Task: estimate the r2SCAN result for willemite-II silicon nitride (I-43d, #220) (uniaxial [001] strain of +1%).
Answer: theoretical band gap 4.6 eV
In the lab, unstrained Si3N4 (amorphous) shows a band gap of 5.0 eV (298 K).

Task: estimate the r²SCAN+rVV10 result for In4O3 (P2_1/m, #11).
Answer: theoretical band gap 0.0 eV

Q: What does PBE give for Cd4S2SeTe (Cmmm)?
A: The theoretical band gap is 0.0 eV.

Task: estimate the LDA result for GeHf2N4 (Pm, #6).
Answer: theoretical band gap 1.5 eV

Task: estimate the HSE06+SOC result for ZnMgSe2 (P3m1, #156) (uniaxial [1-100] strain of -1%).
Answer: theoretical band gap 2.5 eV

Task: estimate the PBE result for kesterite CZTSe (+1.12% shear deformation between [110] and [001]).
Answer: theoretical band gap 0.0 eV
Experimentally, unstrained Cu2ZnSnSe4 (I-4) has a band gap of 1.0 eV (direct).

Q: What does GW (G0W0@PBE) give for wurtzite GaP (P63mc) (+3% biaxial strain in the (0001) plane, other dimensions held)?
A: The theoretical band gap is 1.4 eV.
When GaP (P63mc) is measured, the band gap is 2.19 eV (nanostructure, film, 10 K, photoluminescence excitation).

Q: What does GFN1-xTB (tight binding) give for SiGe7 (P-43m, #215) (ε_biax = -0.5% in the (001) plane)?
A: The theoretical band gap is 0.2 eV.